Computed values

formula	space group	case	method	remark	result	lab value
MoPt	P6̄m2	keeping the MoRu lattice	DFT (PBEsol)	-	density of states within about 0.2 eV of the Fermi level 0.712 states/eV per atom; mean Fermi velocity 5.977 10⁵ m/s	-
CsI	Pm3̄m	keeping the CsBr lattice	PET-OMat-S (machine-learned potential)	without LO-TO splitting	top optical phonon 77 cm⁻¹	unstrained CsI (Pm-3m): highest zone-centre phonon = 63.71 cm⁻¹ (measured phonon dispersion)
HgCl	I41/amd	-	DFT (PBEsol)	without LO-TO splitting	top optical phonon 191 cm⁻¹	HgCl (I4/mmm): highest zone-centre phonon = 270 cm⁻¹ (A1g symmetric Hg-Cl stretch, Raman)
CdFeBr4	-	sheet	DFT (PBEsol)	-	net moment 0.7 μB per atom	-
TaP	P-6m2	at 10 GPa	DFT (PBEsol)	-	volume 15 Å³ per atom	-
L12 AuPd₃	-	-	PET-OMAD-S (machine-learned potential)	-	bulk modulus 173 GPa	-
AlIn₃N₂As₂	Pm	uniaxially strained by -2.25% along [100]	DFT (PBEsol)	-	density of states within about 0.2 eV of the Fermi level 0.125 states/eV per atom; energy relative to the unstrained cell 1.270 meV/atom; uniaxial stress, positive in tension -0.899 GPa	-
Pt₄GeSi₃	Pmc2₁	uniaxially strained by -2% along [010]	r2SCAN meta-GGA	-	calculated band gap 0.0 eV	-
HgZn₃S₄	P3m1	-	DFT (PBEsol)	-	shear modulus (Hill average) 27.43 GPa; Young's modulus (Hill average) 72.98 GPa; elastic constant C11 104.9 GPa; elastic constant C12 53.18 GPa; elastic constant C13 47.66 GPa	-
2H-WSe₂	-	uniaxially strained by +1% along [112̄0]	PBE0	-	calculated smallest direct gap 2.669 eV	WSe2 (P63/mmc): smallest direct gap = 1.69 eV (as the energy of the A exciton, extrapolated to 0 K, by reflectance contrast spectroscopy, on a flake 20 nm thick)
Hf₂ZrTiO₈	Cmm2	uniaxially strained by -3% along [100]	HSE06 hybrid DFT	-	calculated smallest direct gap 4.210 eV	-
W₃MoO₁₂	P4	biaxial ε∥ = -2%, (001) plane	DFT (PBEsol)	-	lattice constant a 5.135 Å; lattice constant c 7.938 Å; density 6.659 g/cm³; mean distance to the nearest neighbour 1.820 Å; shortest distance from Mo to its first shell of neighbours 1.729 Å; longest distance from Mo to its first shell of neighbours 1.886 Å	-
InGa2As3	P3m1	-	PET-OMat-S+D3(BJ) (machine-learned potential)	-	energy of formation -0.2 eV per atom	-
WC-type NbN	-	biaxial ε∥ = +0.75%, (112̄0) plane	SevenNet-l3i5 (machine-learned potential)	without LO-TO splitting	top optical phonon 526 cm⁻¹	-
TiSnS4	P2/m	at 4 GPa	PBE+D3(BJ)	-	volume 19 Å³ per atom	-
CeNi₅	P6/mmm	at 12 GPa, initial structure Cccm	r2SCAN meta-GGA	doubtful: it includes the strain energy of another functional's geometry	enthalpy relative to the P6/mmm structure 0.200 meV/atom	-
TiPdSi2	Pmc21	-3.6% uniaxial strain along [001], other dimensions held	DFT (PBE)	-	density of states within about 0.2 eV of the Fermi level 0.407 states/eV per atom; energy relative to the unstrained cell 9.951 meV/atom; uniaxial stress, positive in tension -6.207 GPa	-
Na₂ZnS₂	Ibam	-	DFT-LDA	-	volume 20 Å³ per atom	-
Cs₂TeI₆	Fm3̄m	+2.4% shear, axes [110] and [001]	DFT (PBEsol)	-	mean electronic relative permittivity 5.945; long-wavelength refractive index (mean over directions) 2.438	-
CdSnO₂	P4mm	-	SevenNet-l3i5 (machine-learned potential)	doubtful: it includes the strain energy of another functional's geometry	energy of formation -1.0 eV per atom	-
PbSrZr₂O₆	Amm2	-	DFT (PBEsol)	-	calculated smallest direct gap 3.585 eV	-
ZnCl₂	R3̄m	-	DFT-LDA	-	calculated band gap 4.2 eV	-
SnSiO₄	C222₁	keeping the GeSiO₄ lattice	B3LYP	-	calculated band gap 4.9 eV	-
Li₁₃Sn₅	P3̄m1	at p = 6 GPa	AM05	-	density of states within about 0.4 eV of the Fermi level 0.170 states/eV per atom	-
rock-salt ScS	Fm3̄m	-	DFT (PBEsol)	-	density of states within about 0.2 eV of the Fermi level 0.505 states/eV per atom; mean Fermi velocity 7.530 10⁵ m/s	-
SiC	R3̄m	-	rev-vdW-DF2	-	density of states within about 0.2 eV of the Fermi level 0.272 states/eV per atom	-
1T-HfSe₂	-	-	rev-vdW-DF2	-	density 7.496 g/cm³; mean distance to the nearest neighbour 2.674 Å; lattice constant a 3.735 Å; lattice constant c 6.171 Å; mean distance from the Hf site to its 6 nearest neighbours 2.674 Å	density = 7.46 g/cm³, a = 3.74, c = 6.14 Å (1T)
Y3AlO6	R3	-2.4% uniaxial strain along [11-20]	DFT (PBEsol)	-	calculated smallest direct gap 4.809 eV	-
In₂GaAl₃Sb₆	P3m1	-	DFT-LDA	doubtful: it includes the strain energy of another functional's geometry	energy of formation -0.1 eV per atom	-
B8 AlAs	-	-	GFN1-xTB (tight binding)	doubtful: it relaxed to a cell whose proportions differ from the given one's by over 8%	elastic constant C44 37.70 GPa	-
Cd₆S₅Se	P3m1	-	WC	-	calculated smallest direct gap 0.655 eV	-
TaS	Pnma	-	revPBE	-	density of states within about 0.4 eV of the Fermi level 0.571 states/eV per atom	-